{"compound": "K2CdGeCl6", "space_group": "R3", "method": "AM05", "heat of formation [eV/atom]": -1.31}
{"compound": "Si5C3Ge2", "space_group": "I-4m2", "system": "+1.6% biaxial strain in the (001) plane, other dimensions held", "method": "AM05", "density of electronic states g(E) within roughly 0.2 eV on either side of the Fermi level [states/eV per atom]": 0.150}
{"compound": "Mg2CdZnO4", "space_group": "P-4m2", "method": "PET-OMat-S+D3(BJ) (machine-learned potential)", "elastic stiffness c44 [GPa]": 50.92, "ν_VRH": 0.363, "longitudinal wave velocity of the polycrystalline aggregate [km/s]": 5.946, "polycrystalline shear wave velocity [km/s]": 2.756, "θ_D from elastic constants [K]": 392.7}
{"compound": "Cd4HgS3Te2", "space_group": "R3m", "method": "r2SCAN+D4+SOC", "remark": "doubtful: it includes the strain energy of another functional's geometry", "heat of formation [eV/atom]": -0.57}
{"compound": "Ti3N", "space_group": "P6_322", "method": "TM", "remark": "doubtful: the average over energy may be far from the value at the Fermi level itself, and can even change the other way", "density of electronic states g(E) within roughly 0.2 eV on either side of the Fermi level [states/eV per atom]": 0.539}
{"compound": "Ta2TiV2N5", "space_group": "P3m1", "method": "HSE06", "heat of formation [eV/atom]": -1.28}
{"compound": "Zn3SnSeTe3", "space_group": "P4/mmm", "method": "PBEsol", "heat of formation [eV/atom]": -0.19}
{"compound": "Ba3AsCl3", "space_group": "Pm-3m", "method": "PBEsol", "remark": "doubtful", "mean high-frequency relative permittivity": 5.431, "n_∞ (orientational average)": 2.330}
{"compound": "CoRh4Al5", "space_group": "P4/m", "method": "MACE-MPA-0 (machine-learned potential)", "K_0 [GPa]": 201}
{"compound": "Sr2SiF8", "space_group": "C2/m", "system": "+3% uniaxial deformation along [001]", "method": "r2SCANh", "cell volume per atom [Å³ per atom]": 14.3}
{"compound": "MgCd4Se5", "space_group": "R3m", "system": "-1.2% (0001) biaxial strain", "method": "r²SCAN", "minimum optical phonon frequency ω_min at the Γ point (imaginary modes negative) [1/cm]": 24.12}
{"compound": "Cd4Hg4S7Se", "space_group": "P3m1", "method": "HSE06", "computed E_gap [eV]": 1.01}
{"compound": "NiAg3", "space_group": "Pm-3m", "method": "LDA", "computed E_gap [eV]": 0.00}
{"compound": "TaWIr6", "space_group": "P-6m2", "method": "PET-OMat-S (machine-learned potential)", "G_H [GPa]": 187.1, "E_VRH [GPa]": 471.6, "elastic stiffness c11 [GPa]": 591.3, "elastic stiffness c12 [GPa]": 189.2, "elastic stiffness c13 [GPa]": 184.5, "elastic stiffness c33 [GPa]": 656.5}
{"compound": "In2AlBAs4", "space_group": "Amm2", "system": "at 2 GPa", "method": "PBEsol", "remark": "without LO-TO splitting", "highest Γ-point phonon frequency [1/cm]": 545}
{"compound": "In3P2As", "space_group": "Pmn2_1", "method": "GFN1-xTB (tight binding)", "K_0 [GPa]": 62}
{"compound": "BaZrO3 (BZO)", "space_group": "P6_3/mmc", "measured": "BaZrO3 (Pm-3m): band gap 4.97 eV (powder, 295 K, diffuse reflectance)", "method": "RS-DDH", "computed E_gap [eV]": 5.30}
{"compound": "SnHg2ZnTe4", "space_group": "P-4m2", "method": "HSE06", "crystallographic density D_x [g/cm3]": 6.303, "average distance from each atom to its closest neighbor [Å]": 2.821, "unit-cell parameter a [Å]": 4.593, "unit-cell parameter c [Å]": 13.68, "⟨d⟩ from the Sn site to its 4 NNs [Å]": 3.094}
{"compound": "Zr2SSeTe2", "space_group": "Imm2", "method": "PBEsol", "K_0 [GPa]": 35}
{"compound": "CsRbIBr", "space_group": "Imm2", "method": "PBEsol", "cell volume per atom [Å³ per atom]": 47.3}
{"compound": "2H-zinc sulphide", "system": "+1.5% uniaxial deformation along [1-100]", "measured": "unstrained ZnS (F-43m): highest zone-centre phonon 276.9 cm⁻¹ (inelastic neutron scattering at room temperature)", "method": "PBEsol", "remark": "without LO-TO splitting", "highest Γ-point phonon frequency [1/cm]": 335}
{"compound": "ZrVNb2", "space_group": "Imm2", "method": "MACE-MPA-0 (machine-learned potential)", "cell volume per atom [Å³ per atom]": 18.2}
{"compound": "TiS", "space_group": "P-62m", "method": "HISS", "remark": "without LO-TO splitting", "highest Γ-point phonon frequency [1/cm]": 466}
{"compound": "ScHf3Zr2", "space_group": "P-62m", "method": "PBEsol", "cell volume per atom [Å³ per atom]": 22.0}